C4H12B10O4 (P-1): theory against experiment

### Volume
| source | value | notes |
|---|---|---|
| r2SCAN+rVV10 | 9.15 Å³/atom | calculated |
| expt. | 9.67 Å³/atom | 153 K, diffraction |